Ag4PuF10 (space group I4/m) by r2SCAN+U → volume 14.1 Å³/atom
VMo3 (space group Immm) by r2SCAN meta-GGA → volume 15.0 Å³/atom
Zr5Au3 (space group No. 193) by r2SCAN meta-GGA → volume 20.8 Å³/atom
Sc5Ga2Sn (space group I4/mcm) by r2SCAN meta-GGA → volume 21.6 Å³/atom
AcGeSbO6 (space group No. 163) by r2SCAN meta-GGA → volume 13.9 Å³/atom
Na2Ga2Te3S (space group No. 5) by r2SCAN+rVV10 → volume 29.8 Å³/atom
MgAg2Ga4 (space group No. 44) by r2SCAN meta-GGA → volume 18.6 Å³/atom
LaEu2Pt3Pb3 (space group No. 38) by r2SCAN meta-GGA → volume 24.5 Å³/atom
C16H18CuN4O12 (space group No. 2) by r2SCAN+rVV10 → volume 8.7 Å³/atom
Sc3Ge (space group No. 86) by r2SCAN meta-GGA → volume 21.9 Å³/atom
GdPuO4 (space group I41/amd) by r2SCAN+U → volume 12.8 Å³/atom
Ag2BiF5 (space group Pnma) by r2SCAN meta-GGA → volume 14.3 Å³/atom
SrCa2Ga (space group No. 63) by r2SCAN meta-GGA → volume 35.5 Å³/atom
Ca3AuIn3Si2 (space group No. 189) by r2SCAN meta-GGA → volume 23.1 Å³/atom
CaPuTiO6 (space group P-31c) by r2SCAN meta-GGA → volume 13.5 Å³/atom
Sc2Pt9Bi (space group No. 123) by r2SCAN meta-GGA → volume 16.4 Å³/atom
Lu2RhIr (space group No. 225) by r2SCAN meta-GGA → volume 18.5 Å³/atom
Ba2Pd3InSn4 (space group No. 115) by r2SCAN meta-GGA → volume 25.5 Å³/atom
cesium tetradecahydrononaborate (space group No. 2) by r2SCAN meta-GGA → volume 10.1 Å³/atom; vs observed: volume 10.08 Å³/atom (diffraction)
Ba11Cd8Bi14 (space group No. 12) by r2SCAN+rVV10 → volume 36.0 Å³/atom
K2RaCl4 (space group No. 63) by r2SCAN+rVV10 → volume 32.8 Å³/atom
Mg2Rh5SiB2 (space group P4/mbm) by r2SCAN meta-GGA → volume 12.4 Å³/atom
Ba3Ga2Bi4 (space group No. 15) by r2SCAN+rVV10 → volume 37.7 Å³/atom
Pd3P2Se6S2 (space group No. 164) by r2SCAN+rVV10 → volume 25.0 Å³/atom
ScMgZrCu (space group No. 99) by r2SCAN meta-GGA → volume 19.7 Å³/atom
Ca3Hf2TaN6 (space group C2/m) by r2SCAN meta-GGA → volume 12.6 Å³/atom
YZnCl5 (space group No. 15) by r2SCAN+rVV10 → volume 26.4 Å³/atom
Ba3AgNb2O9 (space group No. 12) by r2SCAN meta-GGA → volume 14.5 Å³/atom
W8Ru (space group No. 139) by r2SCAN meta-GGA → volume 15.7 Å³/atom
C22H28N2NiO10 (space group No. 2) by r2SCAN+rVV10 → volume 8.8 Å³/atom
potassium ferrate (space group No. 62) by r2SCAN+U → volume 16.2 Å³/atom
GaNb2F11 (space group No. 72) by r2SCAN meta-GGA → volume 16.7 Å³/atom